Calculated properties

tetragonal silver cadmium indium selenide (AgCd2InSe4) (space group I-42m, No. 121), Ga_In, 1 in 4 | hybrid DFT (HSE06) | calculated widest band gap in the vicinity of the Fermi level: 1.232 eV | calculated E_LUMO − E_HOMO: 1.232 eV
NaBaScSi2O7 (space group P21/m), H substituting for O (site 1 of 5), 1 in 14 | revPBE0 | calculated widest band gap in the vicinity of the Fermi level: 3.206 eV | calculated E_LUMO − E_HOMO: 3.177 eV | net spin magnetic moment per cell: 1 μB | highest spin moment of any atom: 0.104 μB
rhombohedral lithium tantalum oxide (Li7TaO6) (space group R3, No. 146), Si_Li (site 3 of 3), 3.57% Si | hybrid DFT (HSE06) | calculated widest band gap in the vicinity of the Fermi level: 2.509 eV | calculated E_LUMO − E_HOMO: 1.820 eV | net spin magnetic moment per cell: 1 μB
orthorhombic Li2NaAsO4 (space group Pmn21, No. 31) | hybrid DFT (HSE06) | calculated widest band gap in the vicinity of the Fermi level: 6.163 eV | calculated E_LUMO − E_HOMO: 6.163 eV
Pd2AgS3 (space group P-3m1), Te substituting for S, 1 in 18 | HISS | calculated widest band gap in the vicinity of the Fermi level: 0.754 eV | calculated E_LUMO − E_HOMO: 0.754 eV
karrooite (Ti2MgO5) (space group Cmcm, No. 63) | PBE0 | calculated widest band gap in the vicinity of the Fermi level: 5.235 eV | calculated E_LUMO − E_HOMO: 5.235 eV [experiment: band gap = 3.6 eV (298 K)]
SnGe6Si (space group I-4), C substituting for Ge (site 3 of 3), 1 in 24 | hybrid DFT (HSE06) | calculated widest band gap in the vicinity of the Fermi level: 0.515 eV | calculated E_LUMO − E_HOMO: 0.515 eV
Y2CS (space group P63/mmc) | PBEsol0 | calculated widest band gap in the vicinity of the Fermi level: 1.220 eV | calculated E_LUMO − E_HOMO: 1.220 eV
FrRb3Te2 (space group P-4m2) | hybrid DFT (HSE06) | calculated widest band gap in the vicinity of the Fermi level: 2.353 eV | calculated E_LUMO − E_HOMO: 2.353 eV
rhombohedral yttrium scandium indium nitride (Y3Sc2In2N7) (space group R3m, No. 160), Ca_Y (site 1 of 3), 1 in 9 | DFT (PBEsol) | calculated widest band gap in the vicinity of the Fermi level: 1.009 eV | calculated E_LUMO − E_HOMO: 0.000 eV
chalcopyrite MgSiP2, Hf_Mg, 1 in 10 | SOGGA (remark: doubtful: the moment doesn't fit the electron count, so bands are partly filled on this k-mesh) | calculated widest band gap in the vicinity of the Fermi level: 1.015 eV | calculated E_LUMO − E_HOMO: 0.000 eV [experiment: undoped MgSiP2 (chalcopyrite, I-42d): band gap = 2.34 eV (UV-vis-NIR transmittance)]
orthorhombic Ga6N3P2As (space group C222, No. 21), Se_P, 1 in 4 | r2SCAN+D4 | calculated widest band gap in the vicinity of the Fermi level: 0.787 eV | calculated E_LUMO − E_HOMO: 0.000 eV